Task: estimate the PW91 result for Au5Sn (R32).
Answer: mean atomic volume 19.0 Å^3/atom
When Au5Sn (R32) is measured, the volume is 17.88 Å³/atom (diffraction).

Task: estimate the DFT-PBE result for Mo2Co3Ni3 intermetallic (P4mm).
Answer: DOS near EF (about ±0.2 eV) 1.200 states/eV per atom